Task: estimate the DFT-r2SCAN result for Na3TaO4 (C2/m).
Answer: E_f -2.5 eV/atom

Task: estimate the phonons at Γ and the response to a field (r2SCAN) result for KGaSbH (P3m1) (temperature: 300, bands: hse06, carriers: electrons, doping: 19).
Answer: total (electronic + ionic) dielectric constant passed to AMSET 11.0 and effective phonon energy for polar optical scattering 24 meV

Task: estimate the DFT-r2SCAN result for hexagonal AuScSi (P-6m2).
Answer: ⟨σ_abs⟩/V over the 400–700 nm band for a small sphere in H₂O 11.5 μm² per μm³

Task: estimate the DFT-PBE result for cubic Ca2InLi (Fm-3m).
Answer: net spin moment 0.0 Bohr magnetons per atom

Task: estimate the DFT-r2SCAN result for ScFeGa5 (P4/mmm).
Answer: mean atomic volume 16 Å³/atom

Q: What does r2SCAN, of the electrons alone, at long wavelengths give for tetragonal InTe2Tl?
A: The birefringence is 0.190 and the refraction index is 3.350.

Q: What does DFT-r2SCAN give for tetragonal O16P4Sr7Ti9 (I4mm)?
A: The net spin moment is 0.0 Bohr magnetons per atom.

Q: What does r2SCAN, for the best-conducting or the mean polarisation give for MAX-phase CGeTi2?
A: The lowest plasmon energy for the most conductive or the average polarisation is 17.70 eV.

Task: estimate the r2SCAN+rVV10 result for beta-Ag2Te.
Answer: net spin moment 0.0 Bohr magnetons per atom

Task: estimate the DFT-r2SCAN result for LaPdSn (P63/mmc).
Answer: net spin moment 0.2 Bohr magnetons per atom

Task: estimate the DFT-r2SCAN result for Ca2Nb2O7 (Cc).
Answer: theoretical E_g 2.1 eV
When Ca2Nb2O7 (phase not stated) is measured, the band gap is 4.3 eV (powder).

Q: What does DFT-r2SCAN give for RbNaTa2O6 (Amm2)?
A: The ΔE vs. competing phases is 23 meV/atom.

Q: What does r2SCAN+rVV10 give for hexagonal Ba3FeN3 (P6_3/m)?
A: The max. atomic moment is 1.55 μB, the μ_0M is 0.00 T and the magnetic energy difference ΔE = E_other − E_FM (lowest-energy other order) is -55 meV per magnetic atom.

Q: What does PBE+D3 give for orthorhombic BiBrS (Pnma)?
A: The E_f is -0.6 eV/atom.
Experimentally, BiBrS (Pnma) has a formation enthalpy of -168 kJ/mol (give or take 0.02, at 298 K, from decomposition pressures).

Q: What does DFT-r2SCAN give for BiTeCl (P63mc)?
A: The optical permittivity ε_opt is 8.31.

Task: estimate the DFT-r2SCAN result for BaGa3Ge (I4mm).
Answer: hyperbolic bandwidth 0.00 eV, C* 3, lightness in CIE L*a*b* colour space 81, red–green coordinate a* 1, CIELAB yellow-blue coordinate b* -3 and minimum plasma frequency over polarization directions 1.89 eV